Compound & Space group & System & lab value & Functional & Remark & Result \\
\hline
tetragonal Si1 Ti3 Zn2 & P4/mmm & - & - & HSE06 hybrid DFT & - & frequency of the lowest Γ-point optical mode (negative values denote imaginary frequencies) 108.9 cm-1 \\
thortveitite-type In2Si2O7 & - & -1.6% uniaxial strain along [010] & unstrained In2Si2O7 (C2/m): volume 11.89 Å³/atom (300 K, diffraction) & r2SCAN meta-GGA & - & mean atomic volume 11.9 A^3/atom \\
trigonal Cl6 Mn1 Na1 Sc1 & P312 & - & - & MACE-MPA-0 (machine-learned potential) & doubtful: it relaxed to a cell whose proportions differ from the given one's by over 8% & formation enthalpy -1.79 eV/atom \\
rhombohedral Au1 Ca2 Co3 & R-3m & - & - & HSE06 hybrid DFT & - & frequency of the lowest Γ-point optical mode (negative values denote imaginary frequencies) 97.91 cm-1 \\